Calculated properties

Compound	Space group	System	Functional	Theoretical band gap [eV]	observed
ferroelectric LiTaO3	R3c	-0.5% biaxial strain in the (0001) plane	PBE0@PBE	6.29	unstrained LiTaO3 (R3c): band gap 4.8 eV (powder, UV-vis diffuse reflectance)
InAlSb2	P3m1	on the lattice of GaAlSb2	PBE	0.47	-
AgGaSeTe	Cm	-2.4% axial strain in the [001] direction	r2SCAN+rVV10	0.00	-
CoIrNi<sub>2</sub>Si<sub>8</sub>	R-3m	-2% axial strain in the [0001] direction	r²SCAN	0.00	-
GaAlAsSb	P3m1	-	GW (G0W0 from PBE)	0.77	-
Ti<sub>3</sub>SnSe<sub>8</sub>	-	ultrathin sheet, strained +1% along both in-plane axes	SCAN	0.00	-
Sc5In2GaN8	Cm	+1.5% uniaxial strain along [100]	RPBE	1.08	-
W<sub>3</sub>PtS<sub>2</sub>Se<sub>6</sub>	P3m1	-	HSE06+D3(BJ)-ATM	0.00	-
Ge2Sc2Se5	P-3m1	-	HSE06	1.19	-
TiW<sub>2</sub>MoS<sub>8</sub>	P3m1	+1.5% axial strain in the [11-20] direction	PBE+D3(BJ)	0.00	-
spinel MgIn<sub>2</sub>O<sub>4</sub>	-	-	LDA	1.89	-
BN	Fmm2	-	r2SCAN+rVV10	3.89	BN (hexagonal, P63/mmc): band gap 5.9 eV (direct)
WSe<sub>2</sub>	-	ultrathin sheet	PBEsol	1.67	-
Sc<sub>5</sub>GaN<sub>6</sub>	C2/m	applied [001]–[010] shear of +1.5%	PBE	0.28	-
CdPbO<sub>2</sub>	P2<sub>1</sub>/m	-	PBEsol	0.92	-
ordered Sn<sub>0.5</sub>Ge<sub>0.5</sub>O<sub>2</sub>	Pmn2<sub>1</sub>	+2% axial strain in the [100] direction	PBE0@PBE	3.37	-